Simulation summary

We ran DFT (r2SCAN) on GaHf2O4 (space group P-1) and found that its volume per atom is 12.8 Å^3/atom. We ran r2SCAN+rVV10 on LiPN2 (space group I-42d) and found that its magnetic moment per atom is 0.00 Bohr magnetons per atom. We ran r2SCAN+rVV10 on Cu2MnHfS4 (space group Pmc21) and found that its D_calc is 5.65 g/cm³, its formation energy ΔE_cp relative to the most competing phases is -4 meV atom⁻¹ and its cohesive energy is 4.89 eV/atom. When AlCrO4F (space group P63/mmc) is calculated with r2SCAN+rVV10, the volume per atom is 13.1 Å^3/atom. When ZnCo2MnO4 (space group Amm2) is calculated with r2SCAN+U, the maximum magnetic moment on an individual atom is 3.96 μ_B, the saturation magnetisation μ_0M_s is 0.00 T and the energy of the lowest non-ferromagnetic order relative to the ferromagnetic state is -78.1 meV per magnetic atom. As measured, NbS2 (2H, P63/mmc) has a band gap of 0 eV (a metal, no gap). When 3R-NbS2 (space group R3m) is calculated with hybrid DFT (HSE06), the calculated electronic band gap is 0.59 eV. When ScIrS3 (space group P21/m) is calculated with r2SCAN+rVV10, the ΔE_f is -1.28 eV/atom. We ran r2SCAN+rVV10 on KYMo3O8 (space group R-3m) and found that its D_calc is 5.24 g/cm³ and its cohesive energy is 6.03 eV/atom. We ran DFT (r2SCAN) on SrW5Ge3 (space group Pmma) and found that its D_calc is 11.96 g/cm³, its formation energy ΔE_cp relative to the most competing phases is 97 meV atom⁻¹, its cohesive energy is 6.01 eV/atom and its density of states at the Fermi level is 0.40 per eV per atom. We ran r2SCANh on lead orthoarsenate (Pb3(AsO4)2) (space group C2/c) and found that its calculated electronic band gap is 4.65 eV. We ran r2SCAN+rVV10 on SrInAlO4 (space group P212121) and found that its calculated electronic band gap is 3.12 eV. We ran DFT (r2SCAN) on ordered In0.5Ga1.5O3 (space group Pna21) and found that its volume per atom is 11.0 Å^3/atom. We ran r2SCAN+rVV10 on ZnZrTe3 (space group Pm) and found that its D_calc is 5.93 g/cm³, its formation energy ΔE_cp relative to the most competing phases is 27 meV atom⁻¹, its cohesive energy is 3.86 eV/atom and its density of states at the Fermi level is 0.08 per eV per atom. When a BaTi2Bi2(1 0 3) slab (space group I4/mmm) is calculated with DFT (r2SCAN), the E_vac − E_F is 3.48 eV. When Ti6N (space group R-3) is calculated with DFT (r2SCAN), the ΔE_f is -0.61 eV/atom. We ran DFT (r2SCAN) on a (01-11)-oriented surface of zinc titanium nitride (ZnTiN2) (space group P3m1) (remark: may be polar) and found that its surface energy per unit area is 1.52 J/m^2. When ordered Sc0.2Ga0.8N (space group Cmc21) is calculated with DFT (r2SCAN), the formation energy ΔE_cp relative to the most competing phases is 84 meV atom⁻¹. When Sc2TaN3 (space group P63/mmc) is calculated with the RPA on formation and cohesion (on r2SCAN's orbitals), the compound formation energy from RPA total energies is -1.88 eV/atom and the cohesive energy E_coh from ACFDT-RPA is 6.92 eV/atom. We ran r2SCAN+U on CrTcOF5 (space group P2/c) and found that its ΔE_f is -2.56 eV/atom. In experiments on KClO3 (P21/m), the formation enthalpy is -398 kJ/mol (at 298 K, from a table of recommended values). We ran DFT (r2SCAN) on potassium chlorate(V) (KClO3) (space group P-4m2) and found that its ΔE_f is -0.80 eV/atom. When Bi2SnO6 (space group P312) is calculated with DFT (r2SCAN), the volume per atom is 14.4 Å^3/atom. When Zn2Ti3O8 (space group P-4) is calculated with DFT (r2SCAN), the bulk modulus B is 50 GPa. When nickel(II) pyrovanadate (Ni2V2O7) (space group P21/c) is calculated with r2SCAN+DMFT at 600 K, paramagnetic, the largest single-axis instantaneous local moment from dynamical mean-field theory is 1.89 μ_B, the largest persistent on-site moment along one axis in the paramagnetic DMFT solution is 1.83 μ_B and the paramagnetic DFT+DMFT gap is 3.1 eV. We ran r2SCAN+U on ScCrF6 (space group Fm-3m) and found that its maximum magnetic moment on an individual atom is 2.40 μ_B, its saturation magnetisation μ_0M_s is 0.00 T and its energy of the lowest non-ferromagnetic order relative to the ferromagnetic state is -2 meV per magnetic atom.